TaMoV₂GeSi (Pm, #6) was studied in PET-OMat-S (machine-learned potential), where its lowest optical phonon at the zone centre (negative if imaginary) equals 89.37 cm⁻¹.
Within PET-OMat-S (machine-learned potential), Ni2In-type SrF₂ is found to have a volume of 15 Å³ per atom. Experiment gives SrF2 (Fm-3m) a volume of 15.54 Å³/atom (diffraction).